monoclinic Li2P3 in C2/m, no. 12, at a pressure of 6 GPa by PET-OMat-S+D3(BJ) (machine-learned potential) → volume 16 Å³ per atom
Mg2SnSiN4 in I-4, +0.8% uniaxial strain along [001] by DFT (PBE) → volume 13 Å³ per atom
cubic AlZnAu in F-43m, no. 216 by rSCAN → volume 18 Å³ per atom
Sr2PbZrO6 in Fm-3m by MACE-MPA-0 (machine-learned potential) → volume 15 Å³ per atom
monoclinic Al4P3As in Cm, no. 8 by GFN1-xTB (tight binding) → volume 21 Å³ per atom
MgZn2O3 in P3m1, P3m1 order with 17% unlike pairs by rigid-ion Morse (force field) → volume 12 Å³ per atom
orthorhombic InCa2 in Pnma, no. 62 by DFT (PBEsol) → volume 31 Å³ per atom [expt.: volume 32.53 Å³/atom (diffraction)]
orthorhombic GeSi2O6 in C222, no. 21 by optB88-vdW → volume 15 Å³ per atom
hexagonal Al2SeS in P-6m2, no. 187, biaxial ε∥ = +1.6%, (0001) plane by PBE+D3(BJ) → volume 23 Å³ per atom
rhombohedral Cu3Co2 in R-3m, no. 166 by DFT (PBE) → volume 12 Å³ per atom
sinoite (Si2N2O), biaxial ε∥ = +1%, (001) plane by DFT (PBE) → volume 12 Å³ per atom [expt.: unstrained Si2N2O (Cmc21): volume 11.76 Å³/atom (diffraction)]
high-temperature clinoenstatite (MgSiO3) in C2/c, no. 15, at a pressure of 2.5 GPa by rigid-ion Morse (force field) → volume 11 Å³ per atom [expt.: MgSiO3 (Pbca) at ambient pressure: volume 10.41 Å³/atom (diffraction)]
Zn5S4Se in R3m, at 12 GPa by DFT (PBEsol) → volume 18 Å³ per atom
hexagonal AlScY2O6 in P-6m2, no. 187, at a pressure of 9 GPa by SevenNet-l3i5 (machine-learned potential) → volume 12 Å³ per atom
tetragonal MnCaPBr in P4/mmm, no. 123 by MACE-MPA-0 (machine-learned potential) (remark: not the ground state) → volume 23 Å³ per atom
Ag2S in Cmcm by PET-OMat-S (machine-learned potential) (remark: doubtful: it relaxed to a cell whose proportions differ from the given one's by over 8%) → volume 23 Å³ per atom [expt.: Ag2S (P21/c): volume 17.97 Å³/atom (diffraction)]
Rb2DyCuCl6 in Fm-3m by SevenNet-l3i5 (machine-learned potential) → volume 28 Å³ per atom
trigonal Sn6Cu2Pd3Co in P-3m1, no. 164 by DFT (PBE) → volume 20 Å³ per atom
Al2PBr in P-6m2, at 8 GPa by rev-vdW-DF2 → volume 22 Å³ per atom
TiO2-II in Pbcn, no. 60, [001] axis strained uniaxially by +1% by GFN1-xTB (tight binding) → volume 9 Å³ per atom [expt.: unstrained TiO2 (P42/mnm): volume 10.38 Å³/atom (diffraction)]
orthorhombic RhRu11 in Amm2, no. 38, biaxial ε∥ = -2.4%, (010) plane by GFN1-xTB (tight binding) → volume 14 Å³ per atom
cubic NbZrSrKO6 in F-43m, no. 216 by DFT-LDA → volume 13 Å³ per atom
rhombohedral Bi2LiKO6 in R3, no. 146 by DFT (PBEsol) → volume 14 Å³ per atom
rhombohedral Nb2Ta2Ti3N7 in R3m, no. 160 by PET-OMAD-S (machine-learned potential) → volume 10 Å³ per atom